First-principles data

We ran HSE06 on v_Pd× in CuGaO4Pd (Imma) (28-atom cell) and found that its theoretical widest band gap in the vicinity of the Fermi level is 2.099 eV, its theoretical E_gap (HOMO-LUMO) is 2.099 eV, its total spin magnetic moment of the cell is 4 μB and its largest local spin magnetic moment μ_spin is 0.767 μB.
Measurements on undoped O5V2 (orthorhombic Pmmn) find an optical gap of 2.08 eV (powder, 300 K, UV-vis diffuse reflectance). When Sb_V in alpha-O5V2 (Pmmn) (1 in 8) is calculated with HISS, the theoretical widest band gap in the vicinity of the Fermi level is 3.846 eV and the theoretical E_gap (HOMO-LUMO) is 3.846 eV.
When v_Zn× (site 4 of 5) in CdS5SeZn5 (Cm) (36-atom cell) is calculated with r²SCAN, the theoretical widest band gap in the vicinity of the Fermi level is 2.112 eV and the theoretical E_gap (HOMO-LUMO) is 0.000 eV.
In the lab, MgO5Ti2 (Cmcm) shows a band gap of 3.4 eV (pseudobrookite). When pseudobrookite-type MgO5Ti2 is calculated with HSE06, the theoretical widest band gap in the vicinity of the Fermi level is 4.481 eV and the theoretical E_gap (HOMO-LUMO) is 4.481 eV.
We ran HSE06 on Re_Si in cubic CaO3Si perovskite (Pm-3m) (1 in 8) and found that its theoretical widest band gap in the vicinity of the Fermi level is 3.189 eV, its theoretical E_gap (HOMO-LUMO) is 3.189 eV, its total spin magnetic moment of the cell is 3 μB and its largest local spin magnetic moment μ_spin is 1.594 μB.
When Ga2Te5 (I4/m) is measured, the smallest direct gap is 1.36 eV (film, optical absorption corrected for scattering). We ran SCAN+rVV10 on Al_Ga in Ga2Te5 (I4/m) (1 in 16) and found that its theoretical widest band gap in the vicinity of the Fermi level is 1.177 eV and its theoretical E_gap (HOMO-LUMO) is 1.177 eV.
We ran r²SCAN on CaLaCuSe2Te (Cmcm) and found that its theoretical widest band gap in the vicinity of the Fermi level is 1.176 eV and its theoretical E_gap (HOMO-LUMO) is 1.176 eV.
When O6RuSrTe (P312) is calculated with HSE06, the theoretical widest band gap in the vicinity of the Fermi level is 1.904 eV, the theoretical E_gap (HOMO-LUMO) is 1.904 eV and the largest local spin magnetic moment μ_spin is 1.338 μB.